Computed values

formula; symmetry; system; method; remark; result; experiment
ordered Mg₀.₂₅Zn₀.₇₅O; I-42m; -; AFQMC on the volume (with the RPA's size correction); -; "AFQMC bulk modulus 129 GPa; AFQMC equilibrium volume 11.87 Å^3/atom; auxiliary-field quantum Monte Carlo correction to the volume 0.6 %"; -
NiNb₂N₄; P1; -; r2SCAN meta-GGA; -; "maximum local magnetic moment 1.38 μB; net magnetization 0.00 T; magnetic energy difference ΔE = E_other − E_FM (lowest-energy other order) -165 meV per magnetic atom"; -
NbVO₅; P4₂/m; -; r2SCAN meta-GGA; -; electronic contribution to the dielectric constant from r2SCAN 4.75; -
cesium metaphosphate (CsPO₃); Pma2; -; r2SCAN0; -; net magnetic moment μ 0.00 Bohr magnetons per atom; -
ordered Ta₀.₅Nb₀.₅Os₃; P-6m2; -; r2SCAN meta-GGA; -; net magnetic moment μ 0.00 Bohr magnetons per atom; -
Cs₃OsO₆; P6₃/mmc; -; r2SCAN meta-GGA; -; cell volume per atom 23.6 Å^3/atom; -
InTiWN₂; P3m1; -; r2SCAN meta-GGA; the magnetic order is undecided; "maximum local magnetic moment 0.21 μB; net magnetization 0.00 T; abs((N_↑ − N_↓)/(N_↑ + N_↓)) at E_F 0.00 %; magnetic energy difference ΔE = E_other − E_FM (lowest-energy other order) -2 meV per magnetic atom"; -
Cd₁₇Br₃₂; R-3m; -; r2SCAN+rVV10; -; "shear modulus G 10 GPa; Young's modulus E 27 GPa"; -
Ba3HfSe5; P-1; -; r2SCAN meta-GGA; -; formation enthalpy -2.13 eV/atom; -
plattnerite (lead dioxide); -; -; r2SCAN meta-GGA; -; net magnetic moment μ 0.00 Bohr magnetons per atom; -
NbRe₂Rh₅(104) surface; Pmmn; -; r2SCAN meta-GGA; -; WF 4.85 eV; -
β-lithium phosphate; -; -; r2SCAN meta-GGA; -; formation enthalpy -2.59 eV/atom; formation enthalpy -2096 kJ/mol (powder, 298.15 K, evaluated thermochemical data)
Sc₃HfPt₄PbBi₃; P-43m; start: HSE06; G0W0 from HSE06 with spin-orbit coupling; -; "energy margin of the topological classification (G0W0) 0.55 eV; signed inversion gap at the G0W0 level (negative when bands are inverted) -0.55 eV; persistent inversion energy in the single-shot GW approximation -0.55 eV"; -
W2MnB4; Immm; -; r2SCAN with spin-orbit coupling in second variation; -; orbital contribution μ_L to the moment of the most magnetic atom in r²SCAN 0.028 μB; -
Th4Mn2Ni8Be3Si3As4N4; I4/mmm; -; r2SCAN meta-GGA; -; "maximum local magnetic moment 3.84 μB; net magnetization 0.00 T; abs((N_↑ − N_↓)/(N_↑ + N_↓)) at E_F 0.00 %; magnetic energy difference ΔE = E_other − E_FM (lowest-energy other order) -496 meV per magnetic atom"; -
ErFe₄Si₂; Pnnm; -; r2SCAN meta-GGA; -; cell volume per atom 14.0 Å^3/atom; -